At the DFT (PBE) level, calcium oxide (CaO) shows a volume per atom of 14.1 Å³/atom. When it is measured, the volume is 13.97 Å³/atom (293 K, diffraction). According to PW91, L12 ZrIr3 in Pm-3m has a volume per atom of 15.8 Å³/atom. As measured, it has a volume of 15.33 Å³/atom (diffraction). According to DFT (PBE), TiAl in Pnma has a calculated bandgap energy of 0.00 eV. As measured, TiAl (P4/mmm) has a band gap of 0 eV (metallic, no gap). At the PET-MAD-S 1.6 (machine-learned potential) level, WPtGe2 in Fm-3m shows a lowest zone-center optical phonon frequency (negative if imaginary) of 127.4 cm^-1. According to PET-OMAD-S (machine-learned potential), rocksalt scandium antimonide (at 1.5 GPa) (remark: without LO-TO splitting) has an ω_max(Γ) of 223 cm^-1. According to DFT (PBEsol), Sc3PbC in Pm-3m has a lattice parameter a of 4.509 Å, a mass density of 6.412 g cm⁻³ and an average nearest-neighbor distance of 2.441 Å. When it is measured, a = 4.528 Å (cubic antiperovskite). According to r2SCAN meta-GGA, lithium zirconium nitride (Li2ZrN2) in P-3m1 (+1.6% biaxial strain in the (0001) plane) has a volume per atom of 10.4 Å³/atom. According to PBE+D3(BJ), B2NAs in P-4m2 has a formation enthalpy of 0.04 eV atom⁻¹.